First-principles data

Crystal	Symmetry	Case	Theory	Remark	Result	observed
InGaSb$_2$	No. 156	-3% (10$\bar{1}$0) biaxial strain, out-of-plane dimension fixed	PET-MAD-S 1.6 (machine-learned potential)	without LO-TO splitting	highest zone-center phonon frequency 225 cm⁻¹	-
rock salt NaI	-	-1.5% [111] uniaxial strain	PBE+D3	without LO-TO splitting	highest zone-center phonon frequency 127 cm⁻¹	NaI (Fm-3m): highest zone-centre phonon 115 cm⁻¹ (film, far-infrared transmission)
GeSn$_3$O$_4$	No. 123	-	rev-vdW-DF2	-	calculated band gap 0.00 eV	-
ScInGa$_2$N$_4$	No. 6	+4.5% [100] uniaxial strain	DFT (PBE)	-	longest distance from Ga to its first shell of neighbours 2.059 Å; mean transverse strain -1.045 %	-
GeSb$_2$Te$_4$	No. 119	-	DFT (PBE)	-	volume 32.2 Å³ per atom	-
Si$_2$GeO$_6$	No. 5	(010)-plane biaxial strain: +0.8%	DFT (PBE)	-	calculated band gap 4.52 eV	-
SiSn	Imm2	-	DFT (PBEsol)	-	volume 26.8 Å³ per atom	-
MnFeB8	P2/m	-	MACE-MPA-0 (machine-learned potential)	-	shear modulus (Hill average) 193.2 GPa; Young's modulus (Hill average) 457.5 GPa	-